At the LDA level, Ti₂MoGeSi₅ (space group Cm) (fixed MoW₂GeSi₅ cell) shows a density of states within about 0.2 eV of the Fermi level of 0.480 states/eV per atom. At the r2SCAN level, TiAlRu₂ (space group P4/mmm) shows a density of states within about 0.2 eV of the Fermi level of 0.579 states/eV per atom and a mean Fermi velocity of 4.048 10⁵ m/s. According to PBE, Nb2Zr3N5 (space group R-3m) has a density of states within about 0.2 eV of the Fermi level of 0.389 states/eV per atom. At the PBE+D3(BJ) level, WMoN₂Cl₂ (space group P6̄m2) shows a density of states within about 0.2 eV of the Fermi level of 0.712 states/eV per atom. According to PBE, Co₃NiSi₄ (space group R3) (P = 6 GPa) has a density of states within about 0.2 eV of the Fermi level of 0.381 states/eV per atom. According to vdW-DF-cx, SnGe₃ (space group P3m1) has a density of states within about 0.2 eV of the Fermi level of 0.069 states/eV per atom. According to PBE, Cs₂TlAuBr₆ (space group Fm3̄m) (fixed Cs₂TlBiBr₆ cell) has a density of states within about 0.2 eV of the Fermi level of 0.608 states/eV per atom. According to PBEsol, Co₃Cu (space group I4/mmm) (biaxial ε_∥ = +1.6%, (110) plane) has a density of states within about 0.2 eV of the Fermi level of 1.270 states/eV per atom, a mean Fermi velocity of 2.495 10⁵ m/s, a spin polarisation near the Fermi level of -74.77 %, a largest spin moment on one atom of 1.721 μB and a mean in-plane stress, positive in tension of 5.913 GPa. At the r2SCAN level, platinum digermanide (space group Pnnm) (biaxial ε_∥ = +2%, (001) plane) shows a density of states within about 0.2 eV of the Fermi level of 0.357 states/eV per atom, an energy relative to the unstrained cell of 10.11 meV/atom and a mean in-plane stress, positive in tension of 4.716 GPa. According to r2SCAN, hexagonal tungsten carbide has a density of states within about 0.2 eV of the Fermi level of 0.130 states/eV per atom. At the PBEsol level, TaNbNi₂Al₄ (space group Cm) (biaxial ε_∥ = +0.75%, (001) plane) shows a density of states within about 0.2 eV of the Fermi level of 0.764 states/eV per atom, an energy relative to the unstrained cell of 0.715 meV/atom and a mean in-plane stress, positive in tension of 1.107 GPa. According to PBE, Ba₂CaOsO₆ (space group Fm3̄m) (biaxial ε_∥ = +1%, (111) plane) (remark: not the ground state) has a density of states within about 0.2 eV of the Fermi level of 0.482 states/eV per atom, a spin polarisation near the Fermi level of 77.45 % and a largest spin moment on one atom of 1.162 μB. According to rSCAN, WMo3Ag2Pt2 (space group Pmm2) has a density of states within about 0.2 eV of the Fermi level of 0.501 states/eV per atom. At the PBE level, La₂ScFeO₆ (space group P4/mmm) (P = 6 GPa) shows a density of states within about 0.2 eV of the Fermi level of 0.390 states/eV per atom and a spin polarisation near the Fermi level of -78.05 %. At the PBEsol level, WTiSi₂ (space group Pmc2₁) (+1.5% strain applied along the [010] axis) shows a density of states within about 0.2 eV of the Fermi level of 0.701 states/eV per atom, an energy relative to the unstrained cell of 3.456 meV/atom and a uniaxial stress, positive in tension of 5.258 GPa. At the PW91 level, dhcp gold (remark: doubtful: the k-mesh, or the interpolation on it, may be too coarse) shows a density of states within about 0.2 eV of the Fermi level of 0.293 states/eV per atom. When Pr2CuO4 (I4/mmm) at ambient pressure is measured, the ordered moment is 0.45 μB (single crystal, for Cu, 20 K, single-crystal neutron diffraction). At the PBE level, T′-praseodymium cuprate (space group I4/mmm) (P = 2.5 GPa) shows a density of states within about 0.2 eV of the Fermi level of 1.708 states/eV per atom, a spin polarisation near the Fermi level of 95.50 % and a largest spin moment on one atom of 1.703 μB. At the PBE level, Cs₂AuTlI₆ (space group P4/mmm) (P = 2 GPa) (remark: doubtful) shows a density of states within about 0.2 eV of the Fermi level of 0.242 states/eV per atom. According to PBE, GaAlBi₂ (space group R3m) (remark: doubtful) has a density of states within about 0.2 eV of the Fermi level of 0.053 states/eV per atom. At the PBEsol level, LaRhGe₃ (space group I4mm) shows a density of states within about 0.2 eV of the Fermi level of 0.328 states/eV per atom, a Drude plasma energy (mean over directions) of 3.925 eV, a Drude plasma energy (in the basal plane) of 3.917 eV, a Drude plasma energy (along c) of 3.941 eV, a resistivity times mean free path, ρλ (mean over directions) of 19.65 10⁻¹⁶ Ω m² and a resistivity times mean free path, ρλ (in the basal plane) of 20.15 10⁻¹⁶ Ω m². At the PBE level, TaSiC₂ (space group P3m1) (under uniaxial strain of -3.6% in the [0001] direction, other dimensions fixed) shows a density of states within about 0.2 eV of the Fermi level of 0.229 states/eV per atom. According to PBE, rock salt silicon carbide (space group Fm3̄m) has a density of states within about 0.2 eV of the Fermi level of 0.151 states/eV per atom and a mean Fermi velocity of 5.057 10⁵ m/s. At the PBE level, Sr₂HfRuO₆ (space group I4/m) (shear strain of +3.38% between the [110] and [001] directions) (remark: doubtful: the cells may differ in a second way, such as a distortion that only some of them made, so their differences needn't come from the stated change) shows a density of states within about 0.2 eV of the Fermi level of 0.283 states/eV per atom, a spin polarisation near the Fermi level of -98.92 %, an energy relative to the unstrained cell of 1.997 meV/atom and a shear stress of 1.985 GPa. At the rSCAN level, HfLu (space group P-6m2) shows a density of states within about 0.2 eV of the Fermi level of 1.141 states/eV per atom and a mean Fermi velocity of 3.073 10⁵ m/s.